Calculations on AlAs3Ga2 (I-4m2, No. 119) with DFT-PBEsol yield a polycrystalline shear modulus in the Voigt-Reuss-Hill approximation of 41.82 GPa, a Hill-averaged Young's modulus of 104.7 GPa, a Voigt-Reuss-Hill Poisson ratio ν_VRH of 0.251, a calculated Vickers hardness (empirical relation) of 6.315 GPa and a longitudinal wave velocity of the polycrystalline aggregate of 5.147 km s⁻¹.
Calculations on PtRuW2 (Pmm2, No. 25) with DFT-r2SCAN (remark: without LO-TO splitting) yield a highest Γ-point phonon frequency of 198 cm-1.
Calculations on ordered K0.5Na0.5F (P4/mmm, No. 123) with optB88-vdW yield an atomic volume of 16 Å^3/atom.
With AM05, we obtain for rutile SnO2 (P42/mnm) (+0.5% uniaxial strain along [001]) a minimum optical phonon frequency ω_min at the Γ point (imaginary modes negative) of 60.10 cm-1.
Calculations on BeS2Zn (P3m1, No. 156) (+2% [0001] uniaxial strain) with DFT (LDA) yield a harmonic mean of the directional hole effective masses of 0.522 m_e, an E_strain of 3.516 meV atom⁻¹ and a uniaxial stress (+ tensile, − compressive) of 3.587 GPa.
Calculations on β-cristobalite-type GeO2 (I-42d, No. 122) with DFT-PBEsol yield a K0 of 27 GPa. In experiments on GeO2 (amorphous), the bulk modulus is 23.9 GPa.
With DFT-PBEsol, we obtain for antifluorite Na2Te ((001) plane strained biaxially by -1.6%) a harmonic mean of the directional hole effective masses of 0.612 m_e, an E_strain of 2.596 meV atom⁻¹ and an average in-plane stress (σxx + σyy)/2 (tensile > 0) of -0.623 GPa.
Calculations on NiPdSi4 (R-3m, No. 166) with PET-OMat-S (machine-learned potential) yield a K0 of 132 GPa.
With DFT (LDA), we obtain for Os (P6_3/mmc, No. 194) an electronic DOS in a window of about ±0.2 eV centered on the Fermi energy of 0.590 states/eV per atom, an average band velocity magnitude at EF of 8.055 10⁵ m/s, a polarization-averaged intraband plasma energy of 8.627 eV, a Drude ħω_p (ab-plane component) of 8.143 eV, a ħω_p,c of 9.523 eV and an orientationally averaged ρλ figure of merit of 5.467 10⁻¹⁶ Ω m².
Calculations on AlInN3Sc (P3m1, No. 156) with SevenNet-0 (machine-learned potential) yield a formation energy of -0.9 eV per atom.
Calculations on CuInTe2 (I-42d) with PET-OMAD-S (machine-learned potential) yield an atomic volume of 30 Å^3/atom. In experiments on CuInTe2 (I-42d), the volume is 29.33 Å³/atom (diffraction).
Calculations on zinc-blende AlP (F-43m) with DFT (LDA) yield an atomic volume of 20 Å^3/atom.
Calculations on CN2NbZr2 (I4mm, No. 107) with optB86b-vdW yield an electronic DOS in a window of about ±0.2 eV centered on the Fermi energy of 0.323 states/eV per atom.
Calculations on SrSe (Fm-3m) (on the lattice of BaSe) with B3PW91 yield a theoretical min. direct gap of 3.499 eV. Experimentally, unstrained SrSe (NaCl structure, Fm-3m) has a smallest direct gap of 4.47 eV (2 K, at X).
With DFT-PBEsol, we obtain for IrNiRu2 (P-6m2, No. 187) an electronic DOS in a window of about ±0.2 eV centered on the Fermi energy of 1.042 states/eV per atom, an average band velocity magnitude at EF of 4.017 10⁵ m/s, a polycrystalline shear modulus in the Voigt-Reuss-Hill approximation of 149.2 GPa, a Hill-averaged Young's modulus of 387.8 GPa, a single-crystal elastic constant C11 of 568.1 GPa and a single-crystal elastic constant C12 of 212.4 GPa.
Calculations on AlB2-type B2Ti (P6/mmm, No. 191) (+2.4% [1-100] uniaxial strain) with PET-MAD-S 1.6 (machine-learned potential) yield an atomic volume of 9 Å^3/atom. Experiment gives unstrained B2Ti (P6/mmm) a volume of 8.59 Å³/atom (diffraction).